formula & symmetry & case & experiment & functional & atomic volume [Å³/atom] \\
\hline
TaTi4C5 & R-3m & -0.75% biaxial strain in the (0001) plane & - & GFN1-xTB (tight binding) & 9.3 \\
Ge3 Pb1 Si2 & P3m1, No. 156 & +2.25% biaxial strain in the (0001) plane & - & MACE-MPA-0 (machine-learned potential) & 25.5 \\
Co1 N4 Sc2 Si1 & P-6m2, No. 187 & - & - & GGA-PBEsol & 11.3 \\
Nb1 O4 Sc1 & P-4m2, No. 115 & at 15 GPa & - & GGA-PBE & 10.0 \\
Zr2NbCN2 & I4mm & - & - & PET-OMat-S (machine-learned potential) & 12.0 \\
tetragonal PbTiO$_{3}$ & - & +1.6% biaxial strain in the (001) plane & unstrained PbTiO3 (P4mm): volume 12.63 Å³/atom (diffraction) & revTPSS & 12.6 \\
Br1 Ca2 Cl5 Rb2 & Cmmm, No. 65 & - & - & rev-vdW-DF2 & 31.7 \\
Ag3 Sb1 & P-6m2, No. 187 & -1% biaxial strain in the (0001) plane & unstrained Ag3 Sb1 (Pmm2): volume 18.93 Å³/atom (diffraction) & PET-MAD-S 1.6 (machine-learned potential) & 19.9 \\
In6 O12 W1 & R-3, No. 148 & +1.5% biaxial strain in the (0001) plane & unstrained In6 O12 W1 (R-3): volume 12.19 Å³/atom (diffraction) & PET-OMat-S+D3(BJ) (machine-learned potential) & 12.9 \\
B4 Th1 V1 & Cmmm, No. 65 & - & - & r²SCAN & 11.0 \\
AlBNP & Cm & -0.5% uniaxial strain along [001] & - & GGA-PBEsol & 11.8 \\
S3 Se1 Zn4 & P-43m, No. 215 & - & - & revPBE+D3(BJ) & 19.9 \\
YOI & P4/nmm & - & - & PET-OMAD-S+D3(BJ) (machine-learned potential) & 21.6 \\
In2B2SbP3 & Fmm2 & - & - & GGA-PBEsol & 19.1 \\
Al4 As1 In1 Sb4 & R3m, No. 160 & - & - & AM05 & 29.4 \\
spinel MnRh$_{2}$O$_{4}$ & - & - & - & CHGNet 0.3.0 (machine-learned potential) & 11.9 \\